{"compound": "CsRb2TcO4", "space_group": "I-4, no. 82", "method": "HSE06 hybrid DFT", "volume [Å³/atom]": 23}
{"compound": "Pd2Se3", "space_group": "Cmcm, no. 63", "method": "rev-vdW-DF2", "volume [Å³/atom]": 23}
{"compound": "CsPbI3 (caesium lead triiodide)", "space_group": "Cmcm, no. 63", "method": "MACE-MPA-0 (machine-learned potential)", "volume [Å³/atom]": 49, "experiment": "CsPbI3 (Pnma): volume 47.46 Å³/atom (295 K, diffraction)"}
{"compound": "MgV2S4", "space_group": "Pnnm", "method": "SOGGA", "volume [Å³/atom]": 16}